First-principles data

Calculations on rocksalt lead(II) sulfide with r2SCAN+rVV10 yield a bulk modulus of 61 GPa. Experimentally, it has a bulk modulus of 52.9 GPa.
With r²SCAN, we obtain for Al$_7$GaN$_8$ (space group Cm) a share of the equilibrium shape on its main form of face of 25 %.
With r2SCAN+rVV10, we obtain for Sc5SbTe5 (space group C2/m) a shear modulus of 38 GPa and a Young's modulus of 94 GPa.
Calculations on ZnTl$_2$GeTe$_4$ (space group I-42m) with HSE06 yield a calculated least direct gap of 0.72 eV and a calculated band gap with spin-orbit coupling of 0.56 eV.
Calculations on In$_{12}$AgCa$_4$ (space group Im-3m) with r²SCAN yield a formation energy of -0.38 eV per atom.
Calculations on Ni$_3$Np$_2$Si$_5$ (space group Ibam) with r²SCAN yield a shear modulus of 84 GPa and a Young's modulus of 210 GPa.
Calculations on WNi$_{12}$Ca$_7$O$_{32}$ (space group P1) with r2SCAN+U yield a density of 4.85 g/cm³ and an energy above competing phases of 83 meV/atom.
With r²SCAN, we obtain for Ni$_2$Th (space group P6/mmm) a density of 10.67 g/cm³, an energy above competing phases of 33 meV/atom, a cohesive energy of 5.43 eV/atom and a states at Fermi level of 1.08 per eV per atom.